Simulation summary

[HSE06+BSE] YScGe2O7 (C2): refractive index at 589 nm with excitons = 1.974
[HSE06+BSE] ordered Cd0.125Mg0.875S0.75Se0.25 (P3m1, #156), +1% biaxial strain in the (0001) plane: refractive index at 589 nm with excitons = 2.289
[HSE06+BSE] ordered ScGa2Al0.5In0.5O6 (C2, #5): refractive index at 589 nm with excitons = 2.010
[HSE06+BSE] La3 Lu1 O9 Y2 (P3m1, #156), -2.25% biaxial strain in the (10-10) plane: refractive index at 589 nm with excitons = 2.163
[HSE06+BSE] orthorhombic-I HfO2 (Pbca, #61), +2% uniaxial strain along [100], other dimensions held: refractive index at 589 nm with excitons = 2.227 [experiment: unstrained HfO2 (phase not stated): refractive index = 1.95 (infrared)]
[G0W0+BSE] BaPbCl4 (P4/mmm): refractive index at 589 nm with excitons = 1.972
[G0W0+BSE] O6 Sn1 Sr1 Zr2 (R3, #146): refractive index at 589 nm with excitons = 2.146
[HSE06+BSE] thortveitite-type In2Ge2O7 (C2/m), +4.5% shear strain between [001] and [010]: refractive index at 589 nm with excitons = 1.957
[HSE06+BSE] MgAl2O4 spinel (Fd-3m), -1% biaxial strain in the (110) plane: refractive index at 589 nm with excitons = 1.804 [experiment: unstrained MgAl2O4 (spinel, Fd-3m): refractive index = 1.72 (visible light)]
[G0W0+BSE] MgBe3Se4 (P-43m): refractive index at 589 nm with excitons = 2.443
[G0W0+BSE] Al4CO4 (Cmc21), +1% biaxial strain in the (001) plane: refractive index at 589 nm with excitons = 1.856 [experiment: unstrained Al4CO4 (orthorhombic): refractive index = 2.01 (at 589 nm, greatest principal value)]
[HSE06+BSE] Pb2CdBr6 (P-31m), -1.5% uniaxial strain along [11-20]: refractive index at 589 nm with excitons = 2.486
[HSE06+BSE] Ga2 Hf1 Mg1 O6 (R3, #146), +3% uniaxial strain along [0001]: refractive index at 589 nm with excitons = 2.071
[HSE06+BSE] β-TaNO (P2_1/c, #14), at 15 GPa: refractive index at 589 nm with excitons = 2.939
[HSE06+BSE] tetragonal SiS2, at 1.5 GPa: refractive index at 589 nm with excitons = 2.465
[HSE06+BSE] SrHOI (C2/m): refractive index at 589 nm with excitons = 2.010
[HSE06+BSE] corundum-type Ga2O3, +2.25% shear strain between [0001] and [11-20]: refractive index at 589 nm with excitons = 2.088 [experiment: Ga2O3 (R-3c): refractive index = 2.01 (film, 269 nm, at 633 nm, spectroscopic ellipsometry)]
[HSE06+BSE] ZnSiO3 (Pmma): refractive index at 589 nm with excitons = 1.777 [experiment: ZnSiO3 (amorphous): refractive index = 1.65 (at 589 nm)]
[HSE06+BSE] Hf1 O6 Si1 Zn2 (R3, #146): refractive index at 589 nm with excitons = 2.018
[HSE06+BSE] Na1 O12 Pb4 Ta3 (Im-3m, #229): refractive index at 589 nm with excitons = 2.669
[HSE06+BSE] chalcopyrite LiGaSe2: refractive index at 589 nm with excitons = 2.679
[HSE06+BSE] stillwellite-type CaBPO5: refractive index at 589 nm with excitons = 1.683
[HSE06+BSE] Ca2 O4 Sn1 (Pbam, #55), +1.5% biaxial strain in the (010) plane: refractive index at 589 nm with excitons = 1.990
[HSE06+BSE] ordered Hf0.5Zr0.5O2 (P4/nmm, #129): refractive index at 589 nm with excitons = 2.236
[HSE06+BSE] Hf1 O3 Sr1 (Cmcm, #63), -2% uniaxial strain along [100]: refractive index at 589 nm with excitons = 1.809
[HSE06+BSE] Ge2 Hf1 O6 Sr1 (F-43m, #216), on the lattice of SrHfPb2O6: refractive index at 589 nm with excitons = 2.658
[HSE06+BSE] ordered K0.5Na0.5Sr0.5Ca0.5I3 (R3, #146), +2% uniaxial strain along [11-20]: refractive index at 589 nm with excitons = 2.065
[HSE06+BSE] Ga2 O7 Si2 (C2/m, #12), -3.6% uniaxial strain along [001], other dimensions held: refractive index at 589 nm with excitons = 1.847
[HSE06+BSE] CaSnO3 (R-3), +2.25% shear strain between [0001] and [1-100]: refractive index at 589 nm with excitons = 2.012
[HSE06+BSE] Na2TlBr3 (Immm): refractive index at 589 nm with excitons = 2.283
[HSE06+BSE] α-PbO: refractive index at 589 nm with excitons = 2.966 [experiment: refractive index = 2.61 (litharge)]
[HSE06+BSE] Br1 F1 Ge1 (P2_1/m, #11): refractive index at 589 nm with excitons = 2.648